With GGA-PBE, we obtain for InN6Sc5 (space group P2/m, monoclinic) (+2.4% biaxial strain in the (001) plane) a volume of 12.2 Å³/atom.

Calculations on AlTiW (space group P-6m2, hexagonal) (at 2.5 GPa) with GGA-PBE yield a volume of 15.7 Å³/atom.

With PBE+D3(BJ), we obtain for CaF2 (space group Fm-3m, cubic) (-1% biaxial strain in the (001) plane) a volume of 13.4 Å³/atom. In experiments on unstrained CaF2 (Fm-3m), the volume is 13.59 Å³/atom (diffraction).

With CHGNet 0.3.0 (machine-learned potential), we obtain for CdPbSSe (space group R3m) (-0.8% biaxial strain in the (0001) plane) a volume of 25.2 Å³/atom.

With rVV10, we obtain for α-OPb a volume of 19.2 Å³/atom. In the lab, OPb (P4/nmm) shows a volume of 19.65 Å³/atom (30 K, diffraction).

With GGA-PBE, we obtain for ordered Ge0.25Si0.75O2 (space group P2/m, monoclinic) (-1% biaxial strain in the (001) plane) a volume of 8.4 Å³/atom.

With r²SCAN, we obtain for O2TeY2 (space group I4/mmm, tetragonal) a volume of 19.1 Å³/atom.

Calculations on HP3-S2Si with r2SCAN+D3(BJ) yield a volume of 21.6 Å³/atom. As measured, S2Si (I-42d) has a volume of 21.34 Å³/atom (diffraction).

With SevenNet-0 (machine-learned potential), we obtain for CdO6Zn5 (space group P3m1, trigonal) a volume of 13.1 Å³/atom.

Calculations on ordered Ga0.5Al0.5P (space group P-4m2, tetragonal) (-1.5% uniaxial strain along [100]) with SevenNet-0 (machine-learned potential) yield a volume of 20.8 Å³/atom.

Calculations on AlCInO (space group P3m1, trigonal) with GGA-PBEsol yield a volume of 13.7 Å³/atom.

Calculations on sphalerite (SZn) with GGA-PBE yield a volume of 20.2 Å³/atom. As measured, it has a volume of 19.78 Å³/atom (diffraction).